First-principles data

1. orthorhombic BaAg (Cmcm, orthorhombic): PBE net magnetization 0.00 μB per atom
2. orthorhombic Ba₂BiVO₆ (Cmc2₁, orthorhombic): r2SCAN ε_s 12.5; vs observed: Ba2BiVO6 (monoclinic): static permittivity = 25 (ceramic, 298 K, approximate value)
3. triclinic Te₇O₁₂F₄ (P1, triclinic): r2SCAN formation energy per atom -1.30 eV per atom
4. rhombohedral Ac₄Bi₃Po (R3̄m, rhombohedral): r2SCAN+rVV10 cell volume per atom 40.3 A^3/atom
5. TiWS5 (Pmn21), temperature: 300: Boltzmann equation in r2SCAN+rVV10 r2SCAN BTE lattice thermal conductivity at 300 K, averaged over x, y and z 10.14 W/m-K, 300 K lattice thermal conductivity (LTC) in the lowest-κ direction from r2SCAN Boltzmann transport calculations 0.35 W/m-K, lattice thermal conductivity anisotropy κ_max/κ_min at 300 K (dispersion-corrected r2SCAN) 44.3, average frequency-normalised phonon broadening at 300 K from r2SCAN including dispersion interactions 4.1 %, proportion of κ_L due to wave-like phonon tunnelling at 300 K (Boltzmann equation, r2SCAN) 2 %
6. anti-CdI2-type Ag₂F: PBEsol room-temperature resistivity 13.9 micro-ohm cm; vs observed: resistivity = 90.9 μΩ cm (in the basal plane, 295 K, conductivity, along metallic layers)
7. monoclinic TlUVO₆ (P2₁/c, monoclinic): r2SCAN formation energy per atom -2.62 eV per atom
8. hexagonal Cs₂Mo₃As₃ (P6̄m2, hexagonal): r2SCAN+rVV10 degree of current spin polarization (negative when minority-spin dominated) 0.0 %, RMS Fermi velocity v_F,rms 2.64 10⁵ m/s, lowest plasma frequency ω_p along any direction 0.61 eV, product of bulk resistivity and electron mean free path 65.2 10⁻¹⁶ Ω m², ρλ figure of merit along the optimum axis 27.6 10⁻¹⁶ Ω m², resistivity times electron mean free path along the axis where the product is largest 205.5 10⁻¹⁶ Ω m²
9. NaSrSn2 (Cmcm): r2SCAN net magnetization 0.00 μB per atom
10. monoclinic LiAs (P2₁/c, monoclinic): r2SCAN max(⟨m_e*⟩, ⟨m_h*⟩) 0.58 m_e
11. trigonal K₂Pb₇ (P3̄m1, trigonal): anisotropic Eliashberg theory in PBEsol anisotropic Eliashberg T_c 3.1 K
12. Mg2WRe2O12 (P21/c): r2SCAN net magnetization 0.00 μB per atom
13. orthorhombic NbSe₃ (Immm, orthorhombic): r2SCAN+rVV10 cell volume per atom 22.5 A^3/atom; vs observed: NbSe3 (P21/m): volume = 21.39 Å³/atom (diffraction)
14. hexagonal AuRhO₂ (P6₃/mmc, hexagonal): r2SCAN volumetric mass density 10.85 g/cm^3, formation energy ΔE_cp relative to the most competing phases 58 meV per atom, cohesive energy 4.30 eV per atom
15. rhombohedral Y₂MgCBr₄ (R3̄m, rhombohedral), temperature: 300: r2SCAN+rVV10 vdW-corrected r2SCAN phonon thermal conductivity κ_ph in the direction of best heat conduction at 300 K 7.4 W/m-K, average lattice thermal conductivity κ_L at 300 K without isotope scattering (Boltzmann transport equation, r2SCAN) 5.19 W/m-K
16. monoclinic Y₅Se₇ (C2/m, monoclinic): r2SCAN avg. imaginary dielectric constant from band-to-band transitions (800–2500 nm) 3.6, mean absorption cross section per unit volume of a small sphere in water at wavelengths from 700 to 1350 nm 7.1 μm² per μm³, mean absorption cross section per unit volume of a small sphere in water at wavelengths from 400 to 700 nm 1.8 μm² per μm³
17. trigonal MgNiF₆ (P312, trigonal), temperature: 300: r2SCAN+U lattice thermal conductivity along the most conductive direction at 300 K (BTE, r2SCAN) 10.12 W/m-K, smallest principal value of the lattice thermal conductivity tensor at 300 K calculated with the r²SCAN functional 6.98 W/m-K, ratio of the largest to the smallest principal lattice thermal conductivity at 300 K calculated with r2SCAN 1.4, average lattice thermal conductivity κ_L at 300 K without isotope scattering (Boltzmann transport equation, r2SCAN) 8.08 W/m-K, r2SCAN BTE mode-averaged phonon linewidth normalized by frequency at 300 K 1.6 %, proportion of κ_L due to wave-like phonon tunnelling at 300 K (Boltzmann equation, r2SCAN) 4 %
18. Li2MnP2 (P-3m1): r2SCAN volumetric mass density 2.89 g/cm^3, formation energy ΔE_cp relative to the most competing phases 161 meV per atom, cohesive energy 3.17 eV per atom, N(E_F) 0.18 per eV per atom
19. WMoS4 (P-6m2): HSE06+D3 computed smallest direct band-gap energy E_g,dir 2.11 eV, computed SOC-corrected band gap 1.67 eV, volumetric mass density 6.19 g/cm^3, formation energy ΔE_cp relative to the most competing phases 43 meV per atom; vs observed: Mo0.5W0.5S2 (alloy, P63/mmc): smallest direct gap = 1.86 eV (300 K, A exciton transition energy, exciton binding not added); WMoS4 (alloy, P63/mmc): band gap = 1.4 eV (photoluminescence at ambient conditions)
20. monoclinic SrCa₂PN (Cc, monoclinic): r2SCAN with spin-orbit coupling r2SCAN spin splitting at the valence band maximum 4 meV, α_R (VBM, r2SCAN) 0.08 eV Å, r²SCAN VB-edge uniaxial spin fraction 94 %, overall weight of one spin axis in the VB-edge spin texture with the r2SCAN meta-GGA 93 %, CBM spin splitting (r2SCAN) 0.000 meV
21. cubic Ti₆RuRh (Pm3̄, cubic): r2SCAN formation energy per atom -0.35 eV per atom
22. weberite-type La3TaO7 (Cmcm): r2SCAN formation energy per atom -3.65 eV per atom
23. tetragonal KMn₂PSe (I4mm, tetragonal): r2SCAN+rVV10 net magnetization 0.00 μB per atom
24. tetragonal YRh₂B₂C (I4/mmm, tetragonal): PBEsol electron-phonon-coupling-weighted log-average phonon energy 23.2 meV, intrinsic London penetration depth 49 nm, ξ_clean 3446 nm, λ⟨ω²⟩ 585 meV²
25. BaAg2CuSe3 (P21/m): r2SCAN formation energy per atom -0.71 eV per atom
26. LiRhPdGe (F-43m): r2SCAN cell volume per atom 13.0 A^3/atom
27. trigonal ZrSn₂S₆ (P3̄m1, trigonal): r2SCAN net magnetization 0.00 μB per atom
28. orthorhombic Na₂NiF₄ (Pbam, orthorhombic): r2SCAN+U cell volume per atom 11.8 A^3/atom
29. trigonal CaCuZnP₂ (P3m1, trigonal): r2SCAN+rVV10, for the best-conducting or the mean polarisation E_pl of the lowest plasmon mode (best-conducting or average polarization) 1.85 eV
30. orthorhombic SrZn₂ (Imma, orthorhombic), wavelength: 555, thickness: 10: PBEsol CIELAB yellow-blue coordinate b* 4, chroma C* 4, planar-surface α_s 33 %, luminous transmittance in daylight (10 nm film) 26 %, width of the hyperbolic energy window 0.00 eV, reflectance difference between polarizations at 555 nm 4 points
31. NaCl-type CuCl: B3LYP computed band-gap energy 2.36 eV; vs observed: CuCl (γ): band gap = 3.4 eV (direct)
32. tetragonal Mn₃SeS₂ (I4/mmm, tetragonal), transition: Néel: r2SCAN linear response mean-field T_N from linear-response exchange constants 223 K, Curie-Weiss temperature from linear response -442 K, energy width of the spin-wave dispersion from a linear-response (LR) calculation 31 meV, linear-response magnon speed 14.2 km s⁻¹